According to WC, ZrW2N3 (Immm) has an average volume per atom of 11 Å3/atom.

According to GGA-PBEsol, ordered Si0.25Ge0.75O2 (C2, monoclinic) has an average volume per atom of 15 Å3/atom.

At the optB86b-vdW level, ordered WS0.5Se1.5 (P3m1, trigonal) shows an average volume per atom of 20 Å3/atom.

According to PET-MAD-S 1.6 (machine-learned potential), Cs2SiCl2F4 (I4/mmm, tetragonal) (+1% isotropic strain within the (110) plane) has an average volume per atom of 23 Å3/atom.

At the LDA level, AlInNSb (P3m1, trigonal) shows an average volume per atom of 21 Å3/atom.

At the SevenNet-0 (machine-learned potential) level, C14 Co2Nb (P63/mmc, hexagonal) shows an average volume per atom of 13 Å3/atom. In experiments on Co2Nb (Fd-3m), the volume is 12.95 Å³/atom (diffraction).

At the PET-MAD-S 1.6 (machine-learned potential) level, delta-titanium hydride (Fm-3m, cubic) (uniaxially strained by +1.2% along [111]) shows an average volume per atom of 7 Å3/atom. Experimentally, unstrained TiH2 (Fm-3m) has a volume of 7.25 Å³/atom (diffraction).

According to GGA-PBE, fcc palladium has an average volume per atom of 15 Å3/atom. In the lab, Pd (Fm-3m) shows a volume of 14.75 Å³/atom (diffraction).